Computed values

Bi2Te3-type In2Te3, 2D sheet, 3-layer stack by rev-vdW-DF2 -> WF 5.45 eV
(110) cubic SrCaPtAu surface [F-43m, cubic], slab thickness = 10.2 Å by DFT (PBEsol) (remark: doubtful) -> density of states within about 0.2 eV of the Fermi energy 0.469 states/eV per atom
NbMn2S6, arsenic substitutional on sulfur (As(S)) (next to 1 Mn and 2 Nb) in a sheet, substituted fraction x = 1/18 by MS-B86bl -> WF 5.32 eV
monoclinic ScVO4 [C2/c, monoclinic] by HSE06 hybrid DFT -> calculated largest eigenvalue gap in the neighborhood of the Fermi level 3.932 eV, calculated energy gap between occupied and unoccupied states 3.932 eV [measured: ScVO4 (I41/amd): optical gap 3.49 eV (77 K, lowest band of the luminescence excitation spectrum)]
(11-20) hexagonal BaZn surface [P63/mmc, hexagonal], slab thickness = 11.5 Å by HISS (remark: doubtful: it includes the strain energy of another functional's geometry) -> γ_surf 0.49 J m-2
cubic HfZrMoIr [F-43m, cubic] by MACE-MPA-0 (machine-learned potential) (remark: without LO-TO splitting) -> highest optical phonon frequency at Γ 190 1/cm
monoclinic Ta2RuSi2 [C2/m, monoclinic], arsenic substitutional on silicon (As(Si)), substituted fraction x = 1/12 by HSE06 hybrid DFT -> calculated energy gap between occupied and unoccupied states 0.000 eV
rhombohedral Cr4AgZnTe2Se6 [R3m, rhombohedral] by PET-OMat-S (machine-learned potential) -> E_form -0.44 eV per atom